Computed values

formula & space group & system & theory & remark & result & lab value \\
\hline
NaSrCaInBr$_{6}$ & R3, no. 146 & - & r²SCAN & - & mean electron effective mass 0.85 electron masses & - \\
Sc2ZnTiO6 & R-3 & - & SevenNet-0 (machine-learned potential) & - & volume 11.6 Å³ per atom & - \\
N3SO2F & Cc & - & PET-OMAD-S+D3(BJ) (machine-learned potential) & without LO-TO splitting & highest zone-center phonon frequency 2285 cm⁻¹ & - \\
Sc3InS6 & R3 & - & MACE-MPA-0 (machine-learned potential) & - & volume 21.6 Å³ per atom & - \\
LaCu4Pd & F-43m & - & PBEsol & - & formation energy -0.26 eV per atom & - \\
defect chalcopyrite cobalt thiogallate & - & - & r²SCAN & - & net magnetic moment 0.43 μB per atom & - \\
Y$_{5}$ScC$_{4}$ & C2/m, no. 12 & - & r²SCAN & - & mean distance from Y to its 3 nearest neighbours 2.410 Å; mean distance from Sc to its 3 nearest neighbours 2.530 Å & - \\
Y$_{3}$In$_{3}$ZrTe$_{8}$ & R-3m, no. 166 & - & r²SCAN & - & lowest optical phonon at the zone centre (negative if imaginary) 34.87 cm⁻¹ & - \\
YBi$_{3}$S$_{4}$Se$_{2}$ & Pm, no. 6 & - & HSE06+D3(BJ) & - & bulk modulus 42 GPa & - \\
BAl$_{3}$P$_{3}$Sb & Amm2, no. 38 & - & PBEsol & - & longitudinal speed of sound in a polycrystal 6.936 km/s; transverse speed of sound in a polycrystal 3.964 km/s; elastic Debye temperature 484.0 K & - \\
TaNb2Pt3 & P4/mmm & - & PBEsol & - & formation energy -0.67 eV per atom & - \\
MoZn$_{4}$ & Im-3m, no. 229 & - & WC & without LO-TO splitting & highest zone-center phonon frequency 319 cm⁻¹ & - \\
Mo$_{2}$CrS$_{2}$Se$_{4}$ & P3m1, no. 156 & (0001) biaxial strain, ε = -3% & LDA+U & not the ground state; doubtful & energy relative to the unstrained cell 25.93 meV/atom; mean in-plane stress, positive in tension -7.781 GPa & - \\
CaMg$_{2}$Se$_{3}$ & Immm, no. 71 & - & PET-OMAD-S (machine-learned potential) & - & volume 21.9 Å³ per atom & - \\
SnGeTiO$_{6}$ & P312, no. 149 & - & revPBE0 & without LO-TO splitting & highest zone-center phonon frequency 747 cm⁻¹ & - \\
Al$_{4}$NPAs$_{2}$ & P-42m, no. 111 & - & PET-MAD-S 1.6 (machine-learned potential) & - & lowest optical phonon at the zone centre (negative if imaginary) 121.8 cm⁻¹ & - \\
Ta2WCN2 & Cm & - & PBEsol & - & volume 10.6 Å³ per atom & - \\
In4AlP5 & R3m & - & r²SCAN & - & formation energy -0.43 eV per atom & - \\
B$_{4}$P$_{3}$Sb & P3m1, no. 156 & - & BEEF-vdW & doubtful: the gap is so narrow that the bands may be crossed or inverted & calculated band gap 0.12 eV & - \\
SrZn$_{2}$O$_{3}$ & Immm, no. 71 & -4.5% (001) biaxial strain, out-of-plane dimension fixed & PBEsol & - & calculated band gap 1.36 eV & - \\
LiCa$_{2}$NTe & P4/mmm, no. 123 & - & PBEsol & - & volume 19.8 Å³ per atom & - \\
anti-K2NiF4-type Ca$_{4}$Sb$_{2}$O & - & - & r²SCAN & - & volume 25.7 Å³ per atom & volume 25.53 Å³/atom (diffraction) \\
W$_{5}$NbAl$_{2}$ & P-4m2, no. 115 & - & HSE06 & - & calculated band gap 0.00 eV & - \\
CoCrF$_{6}$ & R-3, no. 148 & - & PET-OMat-S (machine-learned potential) & not the ground state & elastic constant C44 49.82 GPa; Poisson's ratio (Hill average) 0.147; longitudinal speed of sound in a polycrystal 4.692 km/s; transverse speed of sound in a polycrystal 3.017 km/s; elastic Debye temperature 423.5 K & - \\
ordered Mg$_{0.25}$Zn$_{0.75}$Se & P-4m2, no. 115 & - & r²SCAN & doubtful: two programs disagree under PBEsol & birefringence (extraordinary less ordinary index) -0.029 & - \\
YPt$_{5}$ & F-43m, no. 216 & in the unit cell of YAu$_{5}$ & r²SCAN & - & calculated band gap 0.00 eV & - \\
Ba$_{2}$AgPO$_{6}$ & I4/m, no. 87 & - & HISS & - & calculated band gap 1.95 eV & - \\
ordered Ga$_{0.5}$Al$_{0.5}$P$_{0.25}$Sb$_{0.25}$As$_{0.5}$ & Fmm2, no. 42 & - & MS2 & - & energy of mixing from Ga2Al2PAs3 and Ga2Al2PSb3 in the Fmm2 structure 9.612 meV/atom & - \\
ordered Sc$_{0.5}$In$_{0.25}$Al$_{0.25}$N & R3m, no. 160 & - & PET-OMAD-S (machine-learned potential) & without LO-TO splitting & highest zone-center phonon frequency 679 cm⁻¹ & - \\
ordered Ga$_{0.2}$Sc$_{0.8}$N & I4/m, no. 87 & - & SevenNet-l3i5 (machine-learned potential) & - & formation energy -1.56 eV per atom & - \\
IrRu$_{7}$ & Fm-3m, no. 225 & in the unit cell of IrPt$_{7}$ & HSE03 & - & calculated band gap 0.00 eV & - \\
Rb2TiBr4Cl2 & I4/mmm & - & r²SCAN & - & static dielectric constant 8.0 & - \\